First-principles data

Q: What does r2SCAN+rVV10 give for Rb2MgTiO4 in Cc?
A: The cell volume per atom is 17 Å³ per atom.

Task: estimate the r2SCAN+rVV10 result for RbK2OI in P4/mmm.
Answer: formation energy per atom -1.4 eV/atom

Task: estimate the r2SCAN+rVV10 result for RbCaI₃ in R3̄, rhombohedral.
Answer: G-modulus 3.9 GPa and Young's modulus (Y) 10.7 GPa

Task: estimate the r2SCAN with the coupling to phonons result for SrNiSb in P6̄m2, hexagonal.
Answer: electronic specific heat coefficient γ calculated with r2SCAN 6.44 mJ/(mol K²)

Q: What does r2SCAN+U give for tungsten trioxide in Ima2, orthorhombic?
A: The formation energy per atom is -2.2 eV/atom.
When WO3 (P21/c) is measured, the formation enthalpy is -842.9 kJ/mol.

Q: What does PBEsol, fully quasi-harmonic give for Th₃SiC in Cmcm, orthorhombic?
A: The average linear CTE at 300 K from full quasi-harmonic PBEsol calculations is 7.5 ppm/K.

Task: estimate the r2SCAN meta-GGA result for NbSbO₄ in Cc, monoclinic (remark: without LO-TO splitting).
Answer: highest Γ-point phonon frequency 897 cm⁻¹

Q: What does r2SCAN meta-GGA give for TlCrGeS₄ in Pm, monoclinic?
A: The net magnetic moment μ is 0.0 Bohr magnetons per atom.

Q: What does HSE06 hybrid DFT give for K₃Sc(BO₃)₂ in P3̄m1, trigonal?
A: The computed energy band gap is 4.5 eV.

Task: estimate the DFT (PBEsol) result for LuFe2Si2 in I4/mmm.
Answer: formation energy per atom -0.7 eV/atom

Q: What does r2SCAN with spin-orbit coupling give for TaP in I41md?
A: The average spin splitting at the Fermi level (r2SCAN) is 151 meV.

Q: What does r2SCAN meta-GGA give for CsCl-type silver chloride (remark: without LO-TO splitting)?
A: The highest Γ-point phonon frequency is 71 cm⁻¹.
In the lab, AgCl (Fm-3m) shows a highest zone-centre phonon of 105 cm⁻¹ (290 K, far-infrared reflection).